fcc Co
functional: RPBE
near-Fermi-level density of states (DOS, window half-width ≈ 0.2 eV): 1.188 states/eV per atom
mean Fermi speed: 3.705 10⁵ m/s
spin polarization around the Fermi energy: -74.53 %
maximum local spin moment: 1.802 μ_B
experimental value: Co (cubic close-packed (fcc), nanocrystalline, Fm-3m): ordered moment = 1.8 μB (film, 21.6 nm, for Co, 300 K, SQUID magnetometry)

FeCoTe2, 2D sheet, biaxial in-plane strain ε = +1.5%
functional: PBEsol
remark: doubtful
near-Fermi-level density of states (DOS, window half-width ≈ 0.2 eV): 0.603 states/eV per atom
strain energy per atom: 3.072 meV per atom
average in-plane stress σ2D (+ tensile, − compressive): 0.905 N/m

W7Mo (P-4m2), +1.6% uniaxial strain along [001]
functional: PBE
near-Fermi-level density of states (DOS, window half-width ≈ 0.2 eV): 0.328 states/eV per atom
strain energy per atom: 6.510 meV per atom
σ_uniaxial (tensile > 0): 8.005 GPa

rhombohedral Mo2Ru3 (R-3m), +2% isotropic strain within the (10-10) plane
functional: r2SCAN
near-Fermi-level density of states (DOS, window half-width ≈ 0.2 eV): 1.175 states/eV per atom

hexagonal NbAs (P6_3/mmc)
functional: PBE
near-Fermi-level density of states (DOS, window half-width ≈ 0.2 eV): 0.537 states/eV per atom
mean Fermi speed: 2.490 10⁵ m/s
isotropically averaged Drude plasma energy: 2.422 eV
Drude plasma frequency for light polarized in the basal plane: 2.471 eV
intraband plasma frequency ωp (E ∥ c): 2.321 eV
directionally averaged resistivity–mean free path product: 24.88 10⁻¹⁶ Ω m²

Pd3NiGe2Si2 (Pm)
functional: LDA
near-Fermi-level density of states (DOS, window half-width ≈ 0.2 eV): 0.321 states/eV per atom

tetragonal TiW (P4/mmm)
functional: PBE
near-Fermi-level density of states (DOS, window half-width ≈ 0.2 eV): 1.198 states/eV per atom
mean Fermi speed: 3.890 10⁵ m/s
spin polarization around the Fermi energy: -1.31 %
maximum local spin moment: 0.302 μ_B

Zr3TiN4 (R-3m), +5.4% shear strain between [1-100] and [0001]
functional: PBE
near-Fermi-level density of states (DOS, window half-width ≈ 0.2 eV): 0.361 states/eV per atom
strain energy per atom: 18.58 meV per atom
shear stress τ: 9.471 GPa

tetragonal FeCoNi6 (P4/mmm)
functional: WC
near-Fermi-level density of states (DOS, window half-width ≈ 0.2 eV): 1.263 states/eV per atom
spin polarization around the Fermi energy: -75.51 %
maximum local spin moment: 2.808 μ_B

NaGaSe2 (P-6m2), on the lattice of InGaSe2
functional: PBE+D3(BJ)
near-Fermi-level density of states (DOS, window half-width ≈ 0.2 eV): 0.583 states/eV per atom

hexagonal Zr6FeTe2 (P-62m)
functional: PBEsol
near-Fermi-level density of states (DOS, window half-width ≈ 0.2 eV): 0.855 states/eV per atom

cubic Fe4C (Pm-3m)
functional: LDA
remark: doubtful
near-Fermi-level density of states (DOS, window half-width ≈ 0.2 eV): 1.405 states/eV per atom
spin polarization around the Fermi energy: 59.15 %
modulus of rigidity (Hill average): 149.6 GPa
polycrystalline Young's modulus (Hill): 382.0 GPa
elastic stiffness coefficient c11: 590.2 GPa
elastic stiffness coefficient c12: 131.9 GPa

ScSi3 (Pm-3m), on the lattice of ScGa3
functional: LDA
remark: doubtful
near-Fermi-level density of states (DOS, window half-width ≈ 0.2 eV): 0.449 states/eV per atom
mean Fermi speed: 6.994 10⁵ m/s

cubic AgCuCoSn (F-43m), external pressure of 7.5 GPa
functional: r2SCAN
near-Fermi-level density of states (DOS, window half-width ≈ 0.2 eV): 0.286 states/eV per atom
mean Fermi speed: 7.754 10⁵ m/s
spin polarization around the Fermi energy: -12.65 %

monoclinic SnMoSe4 (P2/m)
functional: LDA (VWN)
near-Fermi-level density of states (DOS, window half-width ≈ 0.2 eV): 0.546 states/eV per atom

tetragonal CoPtAl2 (P4/mmm)
functional: PBEsol
near-Fermi-level density of states (DOS, window half-width ≈ 0.2 eV): 0.360 states/eV per atom
mean Fermi speed: 5.732 10⁵ m/s
spin polarization around the Fermi energy: 12.11 %
maximum local spin moment: 0.749 μ_B